DFT results

compound & space group & case & expt. & method & remark & result \\
\hline
PdIn$_{2}$Cu$_{3}$Sn$_{2}$ & Pm & - & - & DFT (PBE) & - & density 8.194 g/cm³; mean distance to the nearest neighbour 2.705 Å; lattice constant a 5.210 Å; lattice constant b 4.319 Å; lattice constant c 7.070 Å; β of the conventional cell 103.3 ° \\
SnSeTe & - & 2D sheet, on the lattice of WSeTe & - & DFT (PBEsol) & - & density of states within about 0.2 eV of the Fermi level 0.358 states/eV per atom \\
TiPt$_{6}$Si$_{6}$ & P6/mmm & at 10 GPa & - & SCAN & - & net magnetic moment 0.06 μB/atom \\
MnFeAl$_{2}$Sn$_{2}$ & P$\bar{4}$m2 & -3.6% biaxial strain in the (001) plane, other dimensions held & - & MACE-MPA-0 (machine-learned potential) & - & energy relative to the unstrained cell 25.47 meV/atom; mean in-plane stress, positive in tension -7.287 GPa \\
SnWO$_{5}$ & I4mm & - & - & r2SCAN meta-GGA & - & calculated smallest direct gap 2.776 eV \\
Na$_{4}$TeO$_{5}$ & P$\bar{1}$ & - & - & HSE06@PBE & - & calculated smallest direct gap 3.735 eV \\
K$_{2}$Na$_{2}$OI$_{2}$ & I4/mmm & +3.6% biaxial strain in the (001) plane & - & PET-OMAD-S+D3(BJ) (machine-learned potential) & - & energy relative to the unstrained cell 7.920 meV/atom; mean in-plane stress, positive in tension 1.181 GPa \\
GeSi$_{3}$ & P3m1 & - & - & DFT-LDA & - & shear modulus (Hill average) 63.50 GPa; Young's modulus (Hill average) 154.7 GPa; elastic constant C11 187.1 GPa; elastic constant C12 50.58 GPa; elastic constant C13 33.42 GPa \\
hexagonal tungstic oxide & P6/mmm & - & - & DFT (PBEsol) & - & energy relative to the Im-3 structure -0.96 meV/atom \\
Pb$_{3}$ZnS$_{4}$ & R$\bar{3}$m & - & - & PET-MAD-S 1.6 (machine-learned potential) & - & formation energy -0.65 eV/atom \\
HfW$_{2}$VO$_{8}$ & P$\bar{4}$m2 & - & - & WC & - & density of states within about 0.4 eV of the Fermi level 0.429 states/eV per atom; spin polarisation near the Fermi level 8.19 %; largest spin moment on one atom 1.268 μB \\
MgHgS$_{2}$ & R3m & -2.4% biaxial strain in the (0001) plane & - & DFT-LDA & - & volume 22.8 Å³/atom \\
SbTaS$_{4}$ & Cm & - & - & PBE+D3(BJ) & - & volume 21.4 Å³/atom \\
Ta$_{4}$Al$_{3}$Ru & Im$\bar{3}$m & on the lattice of Sc4Al3Ru & - & DFT (PBEsol) & - & mean distance to the nearest neighbour 2.859 Å; mean distance from the Ta site to its 8 nearest neighbours 2.859 Å \\
HfCr$_{2}$Ni$_{9}$ & I4/mmm & - & - & DFT (PBE) & - & formation energy -0.16 eV/atom \\
K4Na2Ni2O5 & P42/mnm & - & - & PBE+U & - & largest spin moment on one atom 1.600 μB \\
chromium ditelluride & - & 2D sheet & - & DFT (PBE) & not the ground state & mean distance to the nearest neighbour 2.699 Å; height between the outermost atoms 3.317 Å; lattice constant a 3.688 Å; mean distance from the Cr site to its 6 nearest neighbours 2.699 Å \\
orthorhombic PdSn & - & - & a = 6.13, b = 3.87, c = 6.32 Å (diffraction, on the paper's own axes) & r2SCAN meta-GGA & - & lattice constant a 6.155 Å; lattice constant b 3.918 Å; lattice constant c 6.476 Å; density 9.576 g/cm³; mean distance to the nearest neighbour 2.668 Å; shortest distance from Pd to its first shell of neighbours 2.668 Å \\
Hg$_{4}$ZnSeTe$_{4}$ & I$\bar{4}$ & - & - & DFT (PBEsol) & - & lowest optical phonon at the zone centre (negative if imaginary) 32.37 cm⁻¹ \\
ZnNiBi$_{2}$ & P$\bar{3}$m1 & - & - & MACE-MPA-0 (machine-learned potential) & - & shear modulus (Hill average) 27.81 GPa; Young's modulus (Hill average) 72.59 GPa; elastic constant C11 95.64 GPa; elastic constant C12 43.78 GPa; elastic constant C13 45.30 GPa; elastic constant C33 99.46 GPa \\
GaBC & P$\bar{6}$m2 & on the lattice of AlBC & - & DFT (PBEsol) & - & calculated band gap 0.00 eV \\
Sr$_{2}$ZrRuO$_{6}$ & P4/mbm & +2% uniaxial strain along [110], other dimensions held & - & r2SCAN meta-GGA & - & density of states within about 0.4 eV of the Fermi level 0.375 states/eV per atom \\
wurtzite cuprous iodide & - & - & volume 28.51 Å³/atom (diffraction) & SevenNet-l3i5+D3(BJ) (machine-learned potential) & - & volume 26.4 Å³/atom \\
M'-LuTaO4 & P2/c & - & - & DFT (PBEsol) & - & calculated smallest direct gap 4.318 eV \\
Tl$_{2}$MgZnH$_{6}$ & Fm$\bar{3}$m & - & - & DFT (PBE) & - & hole mass (harmonic mean over directions) 0.666 m_e \\
Hf$_{3}$ZrSe$_{8}$ & - & 2D sheet & - & RPBE+SOC & - & electron affinity 4.91 eV \\
Nb$_{4}$Cr$_{2}$Ga$_{5}$ & Ibam & - & - & DFT (PBE) & - & lattice constant a 8.022 Å; lattice constant b 16.94 Å; lattice constant c 5.068 Å \\
GeSi$_{3}$C$_{3}$Sn & P3m1 & at 12 GPa & - & GFN1-xTB (tight binding) & - & density of states within about 0.2 eV of the Fermi level 0.133 states/eV per atom \\
TiTaCo$_{8}$Cu$_{2}$ & R3m & -3% uniaxial strain along [0001], other dimensions held & - & DFT (PBEsol) & - & density of states within about 0.4 eV of the Fermi level 1.228 states/eV per atom; spin polarisation near the Fermi level -45.59 %; largest spin moment on one atom 0.994 μB; energy relative to the unstrained cell 12.31 meV/atom; uniaxial stress, positive in tension -12.09 GPa \\
Sn2CGe & P-4m2 & - & - & PET-OMAD-S (machine-learned potential) & - & formation energy 0.56 eV/atom \\
Mg3Zn3STe5 & P3m1 & - & - & PBEsol+D3(BJ) & - & volume 28.4 Å³/atom \\
GeSiN$_{2}$O & Cm & -1.5% biaxial strain in the (001) plane & - & DFT (PBE) & - & lattice constant a 5.586 Å; lattice constant b 9.030 Å; lattice constant c 5.052 Å; density 3.772 g/cm³; mean distance to the nearest neighbour 1.714 Å; shortest distance from O to its first shell of neighbours 1.637 Å \\